Calculated properties

crystal, space group, case, functional, remark, cell volume per atom [Å³/atom], experiment
Sc3InAlN5, Imm2, -, GGA-PBE, -, 11.3, -
B2 CuZr, -, under uniaxial strain of +1.6% in the [110] direction, GGA-PBE, -, 17.6, -
PtPdSi, No. 216, -, GGA-PBE, -, 17.3, -
AlGaCO, No. 160, at 20 gigapascals, rev-vdW-DF2, -, 10.7, -
YFe2Si2, No. 139, "biaxial ε∥ = +2%, (001) plane", PET-OMat-S (machine-learned potential), -, 15.2, -
BaNi9As5, No. 194, -, GGA-PBE, -, 14.9, -
Hg4S3Se, Pm, -, Stillinger-Weber (force field), -, 25.8, -
Ca2TiSnO6, No. 123, at 9 gigapascals, rigid-ion Morse (force field), -, 11.6, -
Mo2ReS6, No. 156, -, PBE+D3(BJ), -, 17.1, -
Bi2PbSnO6, No. 148, -, SevenNet-l3i5 (machine-learned potential), -, 16.9, -
PHF2, No. 19, "biaxial ε∥ = -0.75%, (001) plane", r2SCAN+D3(BJ), -, 12.0, -
AgCu3O2, No. 64, "biaxial ε∥ = -1%, (001) plane", r²SCAN, -, 14.2, -
SnMoSe4, No. 187, at 6 gigapascals, vdW-DF, -, 22.9, -
ordered In0.25Sc0.75N, No. 123, -, GGA-PBE, -, 11.9, -
chalcopyrite CdGeAs2, I-42d, +1.5% biaxial strain in the (001) plane, GGA-PBEsol, -, 25.3, -
CoAgCu, No. 156, "biaxial ε∥ = -4.5%, (0001) plane", GGA-PBE, -, 13.0, -
VPdSi, No. 189, -, GGA-PBE, not the ground state, 14.3, -
lead(II) zirconate, No. 62, under uniaxial strain of +3% in the [010] direction, PET-OMat-S+D3(BJ) (machine-learned potential), -, 14.3, "unstrained PbZrO3 (Pbam): volume = 14.27 Å³/atom (100 K, diffraction)"
Li4SiCS6, No. 5, -, GGA-PBE, -, 19.3, -
lanthanum monoarsenide, No. 194, at 1 gigapascals, MACE-MPA-0 (machine-learned potential), -, 29.5, LaAs (Fm-3m) at ambient pressure: volume = 28.72 Å³/atom (diffraction)
ordered W0.25Mo0.75Te2, No. 25, "biaxial ε∥ = -1.6%, (010) plane", rev-vdW-DF2, -, 24.8, -
Ruddlesden-Popper Sr2ZrO4, No. 139, under uniaxial strain of -2.4% in the [001] direction, LDA, -, 14.7, -
LiNiAl2, Fm-3m, at 4 GPa, MACE-MPA-0 (machine-learned potential), -, 12.2, -
NaTaS3, No. 160, at 2 gigapascals, GGA-PBEsol, -, 21.6, -